With PBE+D3(BJ), we obtain for Sn2SSe2Te (P3m1) an atomic volume of 25.6 Å³ per atom.
Calculations on ordered Zr₀.₅Ti₀.₅SSe (P3m1) with PBE+D3(BJ)-ATM yield a Voigt–Reuss–Hill shear modulus of 25.79 GPa, an E_VRH of 62.47 GPa, a second-order elastic constant C11 of 116.3 GPa, a second-order elastic constant C12 of 23.54 GPa, a second-order elastic constant C13 of 11.33 GPa and a second-order elastic constant C33 of 41.65 GPa.
With GGA-PBE, we obtain for double perovskite Ba₂CaTeO₆ (at 3 GPa) (remark: without LO-TO splitting) a highest-frequency Γ mode without LO–TO splitting of 726 1/cm. When Ba2CaTeO6 (Fm-3m) at ambient pressure is measured, the highest zone-centre phonon is 748 cm⁻¹ (powder, Raman).
Calculations on ordered Hg₀.₂₅Zn₀.₇₅Se₀.₅Te₀.₅ (Pmm2) (ε_[100] = +0.5%, uniaxial) with PBEsol+D3(BJ) yield an electron effective mass m* of 0.04 mₑ.
With DFT-LDA, we obtain for ordered Ta₀.₅Nb₀.₅N (P6̄) a D(E) averaged from about 0.4 eV below to about 0.4 eV above EF of 0.127 states/eV per atom.
Calculations on Sc₂GaAl₂Sb₅ (Cc) with GGA-PBEsol yield an atomic volume of 31.2 Å³ per atom.
Calculations on SnSeS (P-3m1) (on the lattice of MoSeS) with rev-vdW-DF2 yield a D(E) averaged from about 0.4 eV below to about 0.4 eV above EF of 0.562 states/eV per atom.
With MACE-MPA-0 (machine-learned potential), we obtain for W₃Pt (Pm3̄m) an atomic volume of 15.7 Å³ per atom.
Calculations on 24R-SiC (+3% biaxial strain parallel to (0001), zero out-of-plane strain) with PET-OMAD-S (machine-learned potential) yield a strain energy Es of 31.53 meV/atom and an average of the two in-plane principal stresses (tension taken as positive) of 15.27 GPa.
With GGA-PBEsol, we obtain for In₂SiGeO₇ (Cm) (ε_[001] = -0.8%, uniaxial) (remark: doubtful) a reciprocal of the direction-averaged inverse hole effective mass of 2.277 mₑ.
Calculations on a sheet of As₂Se₃ with PET-OMAD-S+D3(BJ) (machine-learned potential) yield a ΔEf of 0.04 eV/atom.
With MACE-MPA-0 (machine-learned potential), we obtain for Fe₃GaO₆ (R3) (under biaxial strain of -0.5% in the (0001) plane) an atomic volume of 10.5 Å³ per atom.
With GGA-PBE, we obtain for Ti₆BSi₂ (P6̄2m) (under biaxial strain of +2% in the (0001) plane) a unit cell dimension a of 6.924 Å, a length of lattice vector c of 3.263 Å, a density of 4.342 g/cm³, an avg. NN distance rNN of 2.517 Å, a minimum distance from B to its nearest neighbors of 2.323 Å and a maximum first-shell B–neighbour separation r_max of 2.323 Å. As measured, unstrained Ti6BSi2 (P-62m) has a = 6.801, c = 3.338 Å (diffraction).
With r²SCAN, we obtain for MnPt (Pm3̄m) (remark: not the ground state) a D(E) averaged from about 0.2 eV below to about 0.2 eV above EF of 0.444 states/eV per atom, a Fermi velocity averaged over the Fermi surface of 7.440 10⁵ m/s, an electron spin polarization in an energy window around EF of -31.76 % and a maximum atom-resolved spin moment of 4.101 μ_B. Experiment gives MnPt (P4/mmm) an ordered moment of 4.3 μB (powder, for Mn, 295 K, neutron diffraction).
Calculations on TaNb₂P₃ (Cm) with PET-OMat-S (machine-learned potential) (remark: without LO-TO splitting) yield a highest-frequency Γ mode without LO–TO splitting of 406 1/cm.
Calculations on BaGeSi (R3m) with PBE+D3 yield a D(E) averaged from about 0.2 eV below to about 0.2 eV above EF of 0.297 states/eV per atom and a Fermi velocity averaged over the Fermi surface of 3.784 10⁵ m/s.